Calculated properties

We ran r2SCAN meta-GGA on Sr3V2O8 (R-3m) (+0.75% uniaxial strain along [1-100]) and found that its calculated smallest direct gap is 4.197 eV. In experiments on unstrained Sr3V2O8 (rhombohedral, R-3m), the optical gap is 3.85 eV (fundamental absorption boundary, optical absorption).
We ran GAM on Sn2VS4Se2 (Cm) (ISPIN = 1) (remark: doubtful: it includes the strain energy of another functional's geometry) and found that its energy relative to the ferromagnetic start is 226.8 meV per V atom.
When MnKCsCl4Br2 (I-4m2) is calculated with r2SCAN meta-GGA, the largest spin moment on one atom is 3.137 μB.
We ran DFT-LDA on C6NH6Br3 (P2_1/m) and found that its calculated band gap is 3.36 eV.
We ran r2SCAN meta-GGA on ZrNbW4Cr2N4 (I4mm) (+1.2% uniaxial strain along [001]) and found that its density of states within about 0.4 eV of the Fermi level is 0.349 states/eV per atom and its uniaxial stress, positive in tension is 4.995 GPa.
When TiErSi (P4/nmm) (+2.4% (110) biaxial strain, out-of-plane dimension fixed) is calculated with DFT (PBEsol), the largest spin moment on one atom is 2.566 μB and the mean in-plane stress, positive in tension is 3.705 GPa. As measured, unstrained TiErSi (P4/nmm) has an ordered moment of 8.4 μB (for Er, 2 K, neutron powder diffraction).
We ran mBEEF on Zn2Ir2La (I4/mmm) ([100]–[001] shear strain: +3.6%) and found that its density of states within about 0.2 eV of the Fermi level is 0.434 states/eV per atom.
We ran SCAN+rVV10 on CuNiY (Pmma) (+2% (100) biaxial strain, out-of-plane dimension fixed) and found that its density of states within about 0.2 eV of the Fermi level is 0.627 states/eV per atom.
We ran TPSSh on HfAg2Rb2Se4 (C222) and found that its calculated band gap is 2.34 eV.
We ran DFT (PBEsol) on C4H14Br2CoN2O6 (P2_1/c) and found that its volume is 10.7 Å³/atom.
When Zn2PbMgSe2S2 (Cm) is calculated with r2SCAN meta-GGA, the hole mass (harmonic mean over directions) is 0.686 m_e.
We ran HSE06 hybrid DFT on ordered Ti0.25Zr0.75Se1.5Te0.5 (P3m1) (at p = 4.5 GPa) and found that its calculated band gap is 0.00 eV.